SrBi2S4 (space group R-3m, no. 166), R-3m order with 40% unlike pairs / MS0 / theoretical bandgap energy 1.41 eV
Au5Ag4Sb (space group P3m1, no. 156), at 16 GPa / r2SCAN meta-GGA / lattice constant a 4.382 Å / length of lattice vector c 10.95 Å / volumetric mass density 14.03 g/cm^3 / average nearest-neighbor distance 2.636 Å / shortest bond length from Sb to its first coordination sphere 2.660 Å / distance from antimony to the furthest atom in its first coordination sphere 3.154 Å
TaSe2 (space group R-3m), +1.6% uniaxial strain along [1-100] / vdW-DF2 / density of states within about 0.2 eV of the Fermi energy 0.745 states/eV per atom / Fermi-surface average of v_F 3.690 10⁵ m/s / elastic strain energy 1.772 meV/atom / stress along the uniaxial loading direction (positive for tension) 1.367 GPa
Ag2TcFCl5 (space group I4mm) / TASK / density of states within about 0.2 eV of the Fermi energy 0.943 states/eV per atom
Lu8O8H7F (space group R3m, no. 160), at 15 GPa / HSE06 hybrid DFT / lattice constant a 7.184 Å / length of lattice vector c 17.45 Å / volumetric mass density 9.925 g/cm^3 / average nearest-neighbor distance 2.130 Å / shortest bond length from H to its first coordination sphere 2.124 Å / distance from hydrogen to the furthest atom in its first coordination sphere 2.542 Å
YCuSi (space group P4/nmm, no. 129), at 3 GPa / optB88-vdW / mean atomic volume 18.0 Å³/atom; vs measured: YCuSi (P63/mmc) at ambient pressure: volume = 18.49 Å³/atom (diffraction)
AgTiTe2 (space group Cm, no. 8) / r2SCAN meta-GGA / ⟨d⟩ from the Ti site to its 7 NNs 2.889 Å
beta-indium(II) selenide / HSE06+D3 / theoretical bandgap energy 1.27 eV; vs measured: band gap = 1.34 eV (as the energy of the lowest free exciton, at 17 K, by optical absorption, on a single crystal)